## monoclinic Ni8PdPtFe2 (P2/m)
EAM (force field) results
G_VRH: 64.85 GPa
VRH-averaged elastic modulus E: 173.1 GPa
ν_VRH: 0.334
isotropic aggregate VP: 4.950 km/s
transverse acoustic velocity vT in polycrystalline form: 2.470 km/s
Debye temperature derived from elastic moduli: 365.6 K

## orthorhombic Zr2HfPb3O9 (Cmmm)
PBE0@PBE results
calculated band gap: 4.17 eV

## orthorhombic CsSi (Cmcm)
SevenNet-0 (machine-learned potential) results
atomic volume: 37.7 Å³/atom
lab value: CsSi (P-43n): volume 38.53 Å³/atom (293 K, diffraction)

## InSi2N (P63/mmc)
DFT-PBE results
atomic volume: 15.1 Å³/atom

## In6SbBi5 (Pmm2), +2% biaxial strain in the (001) plane, other dimensions held
DFT-PBE results
mean NN distance: 3.150 Å
shortest center-to-vertex distance in the In coordination polyhedron: 3.093 Å
distance from indium to the furthest atom in its first coordination sphere: 4.000 Å

## tetragonal W2ZrN3 (I4/mmm)
DFT-PBEsol results
remark: without LO-TO splitting
highest-frequency Γ mode without LO–TO splitting: 626 cm-1

## cubic BiYCaBaO6 (F-43m)
PBE0@PBE results
calculated minimum direct band gap: 4.376 eV

## monoclinic Bi2RbCsF8 (P2/m), -0.5% biaxial strain parallel to (010)
CHGNet 0.3.0 (machine-learned potential) results
atomic volume: 19.4 Å³/atom

## rock-salt GaAs (Fm-3m)
PBE+D3(BJ) results
DOS within ~0.2 eV of EF: 0.549 states/eV per atom
average electron speed at the Fermi level: 9.551 10⁵ m/s
energy relative to wurtzite: 242.3 meV atom⁻¹

## LiNiHfO4 (Cmcm)
PBE+U results
max. atomic spin moment ms: 1.570 μ_B

## monoclinic WHfSi4 (C2/m)
DFT-PBE results
atomic volume: 15.0 Å³/atom

## tetragonal Cd4YSbO4 (P4/mmm), at a pressure of 7.5 GPa
PET-OMAD-S (machine-learned potential) results
atomic volume: 16.3 Å³/atom

## hexagonal BiGaCu6 (P-6m2)
DFT-PBE results
formation energy: 0.09 eV atom⁻¹

## BaTiO3 (Amm2), +1.5% uniaxial strain along [100]
GLLB-SC results
direction-averaged hole mass mh (harmonic mean): 1.520 m₀

## trigonal SnPdNiAu (P3m1), +2.4% biaxial strain parallel to (11-20)
DFT-PBE results
DOS within ~0.2 eV of EF: 0.527 states/eV per atom
average electron speed at the Fermi level: 4.582 10⁵ m/s
total energy per atom referenced to zero strain: 4.193 meV atom⁻¹
mean in-plane stress (negative in compression): 1.109 GPa

## alpha-quartz SiO2 (P3121)
DFT (LDA) results
remark: doubtful: it includes the strain energy of another functional's geometry
ΔE relative to P41212: -25.87 meV atom⁻¹